{"compound": "ordered Sc0.5Al0.5N", "space_group": "Pmc2_1", "method": "PBEsol on HSE06 bands + spin-orbit coupling", "isotropic average of the electron mobility at T = 300 K [cm²/Vs]": 75.89, "orientation-averaged mobility of holes at 300 K [cm²/Vs]": 106.7}
{"compound": "ZnGaNO", "space_group": "Pmc2_1", "method": "PBEsol on HSE06 bands + spin-orbit coupling", "isotropic average of the electron mobility at T = 300 K [cm²/Vs]": 568.2}
{"compound": "ScYN2", "space_group": "Pmmn", "method": "PBEsol on HSE06 bands + spin-orbit coupling", "isotropic average of the electron mobility at T = 300 K [cm²/Vs]": 539.5, "orientation-averaged mobility of holes at 300 K [cm²/Vs]": 217.3}
{"compound": "In2SeS", "space_group": "Cm", "method": "PBEsol on HSE06 bands + spin-orbit coupling", "isotropic average of the electron mobility at T = 300 K [cm²/Vs]": 159.9, "orientation-averaged mobility of holes at 300 K [cm²/Vs]": 105.4}
{"compound": "InNH2", "space_group": "P3m1", "method": "PBEsol on HSE06 bands + spin-orbit coupling", "isotropic average of the electron mobility at T = 300 K [cm²/Vs]": 226.3, "basal-plane electron mobility at 300 K [cm²/Vs]": 276.8, "electron mobility along the c axis at 300 K [cm²/Vs]": 125.3, "orientation-averaged mobility of holes at 300 K [cm²/Vs]": 13.02, "hole mobility in the ab plane at 300 K [cm²/Vs]": 19.42}
{"compound": "barium zirconium nitride BaZrN2", "space_group": "I-42d", "method": "PBEsol on HSE06 bands + spin-orbit coupling", "isotropic average of the electron mobility at T = 300 K [cm²/Vs]": 66.82, "basal-plane electron mobility at 300 K [cm²/Vs]": 68.70, "electron mobility along the c axis at 300 K [cm²/Vs]": 63.07, "orientation-averaged mobility of holes at 300 K [cm²/Vs]": 36.00, "hole mobility in the ab plane at 300 K [cm²/Vs]": 42.93, "hole mobility parallel to c at T = 300 K [cm²/Vs]": 22.14}
{"compound": "ScSbO4", "space_group": "Cmmm", "method": "PBEsol on HSE06 bands + spin-orbit coupling", "isotropic average of the electron mobility at T = 300 K [cm²/Vs]": 222.9}
{"compound": "AlPS4", "space_group": "I222", "method": "PBEsol on HSE06 bands + spin-orbit coupling", "isotropic average of the electron mobility at T = 300 K [cm²/Vs]": 40.56, "orientation-averaged mobility of holes at 300 K [cm²/Vs]": 19.86}
{"compound": "zirconium sulfide ZrS2", "space_group": "R-3m", "system": "at 2 gigapascals", "method": "PBEsol on HSE06 bands + spin-orbit coupling", "isotropic average of the electron mobility at T = 300 K [cm²/Vs]": 77.48, "basal-plane electron mobility at 300 K [cm²/Vs]": 84.49, "electron mobility along the c axis at 300 K [cm²/Vs]": 63.46, "orientation-averaged mobility of holes at 300 K [cm²/Vs]": 33.98, "hole mobility in the ab plane at 300 K [cm²/Vs]": 14.79, "hole mobility parallel to c at T = 300 K [cm²/Vs]": 72.36, "lab value": "ZrS2 (C6 (CdI2 type), P-3m1): electron mobility 4.3 cm²/(V s) (single crystal, 1.1e+18 carriers per cm³, in the basal plane, 298 K, Hall mobility, n-type)"}
{"compound": "wurtzite ZnS", "space_group": "P63mc", "method": "PBEsol on HSE06 bands + spin-orbit coupling", "isotropic average of the electron mobility at T = 300 K [cm²/Vs]": 437.8, "basal-plane electron mobility at 300 K [cm²/Vs]": 425.3, "electron mobility along the c axis at 300 K [cm²/Vs]": 462.9, "electron mobility parallel to the applied stress at 300 K [cm²/Vs]": 425.3, "mean transverse electron mobility (⊥ to the loading axis, 300 K) [cm²/Vs]": 444.1, "orientation-averaged mobility of holes at 300 K [cm²/Vs]": 37.06, "lab value": "ZnS (phase not stated): electron mobility 180 cm²/(V s) (300 K, high purity), hole mobility 10 cm²/(V s) (300 K, high purity); ZnS (wurtzite, P63mc): electron mobility 165 cm²/(V s) (along c, drift mobility); ZnS (α, wurtzite, P63mc): electron mobility 165 cm²/(V s) (in the basal plane)"}
{"compound": "indium aluminum phosphide InAl2P3", "space_group": "I-4m2", "method": "PBEsol on HSE06 bands + spin-orbit coupling", "isotropic average of the electron mobility at T = 300 K [cm²/Vs]": 383.0, "basal-plane electron mobility at 300 K [cm²/Vs]": 330.2, "electron mobility along the c axis at 300 K [cm²/Vs]": 488.8, "orientation-averaged mobility of holes at 300 K [cm²/Vs]": 173.8, "hole mobility in the ab plane at 300 K [cm²/Vs]": 178.9, "hole mobility parallel to c at T = 300 K [cm²/Vs]": 163.5}
{"compound": "ordered Al0.5Ga0.5P", "space_group": "Pmn2_1", "method": "PBEsol on HSE06 bands + spin-orbit coupling", "isotropic average of the electron mobility at T = 300 K [cm²/Vs]": 362.3, "orientation-averaged mobility of holes at 300 K [cm²/Vs]": 160.2}
{"compound": "BeZnSe2", "space_group": "P-4m2", "system": "+2% uniaxial strain along [001]", "method": "PBEsol on HSE06 bands + spin-orbit coupling", "remark": "doubtful", "isotropic average of the electron mobility at T = 300 K [cm²/Vs]": 456.0, "electron mobility parallel to the applied stress at 300 K [cm²/Vs]": 415.6, "mean transverse electron mobility (⊥ to the loading axis, 300 K) [cm²/Vs]": 476.2, "orientation-averaged mobility of holes at 300 K [cm²/Vs]": 130.3, "longitudinal hole mobility μ_h (along the stress, T = 300 K) [cm²/Vs]": 105.9, "average hole mobility perpendicular to the stress at 300 K [cm²/Vs]": 142.5}
{"compound": "ZnSiN2", "space_group": "R3m", "system": "+4.5% [1-100]/[0001] shear strain", "method": "PBEsol on HSE06 bands + spin-orbit coupling", "isotropic average of the electron mobility at T = 300 K [cm²/Vs]": 746.0, "orientation-averaged mobility of holes at 300 K [cm²/Vs]": 47.37}
{"compound": "scandium indium yttrium nitride Sc2InYN4", "space_group": "Cm", "method": "PBEsol on HSE06 bands + spin-orbit coupling", "isotropic average of the electron mobility at T = 300 K [cm²/Vs]": 252.5, "orientation-averaged mobility of holes at 300 K [cm²/Vs]": 75.09}
{"compound": "ordered Ga0.5Al0.5N", "space_group": "R3m", "method": "PBEsol on HSE06 bands + spin-orbit coupling", "isotropic average of the electron mobility at T = 300 K [cm²/Vs]": 1411, "basal-plane electron mobility at 300 K [cm²/Vs]": 1401, "electron mobility along the c axis at 300 K [cm²/Vs]": 1431, "electron mobility parallel to the applied stress at 300 K [cm²/Vs]": 1401, "mean transverse electron mobility (⊥ to the loading axis, 300 K) [cm²/Vs]": 1416, "orientation-averaged mobility of holes at 300 K [cm²/Vs]": 65.55, "lab value": "Ga0.5Al0.5N (alloy, P63mc): electron mobility 33.6 cm²/(V s) (film, doped, 1.4e+18 carriers per cm³, 295 K, Hall mobility, van der Pauw Hall effect), electron mobility 74 cm²/(V s) (film, 4.4e+18 carriers per cm³, n-type, Si-In co-doped); Ga0.5Al0.5N (alloy, wurtzite, P63mc): hole mobility 2.7 cm²/(V s) (film, 2.2e+17 carriers per cm³, p-type, Mg-doped, on AlN/sapphire template)"}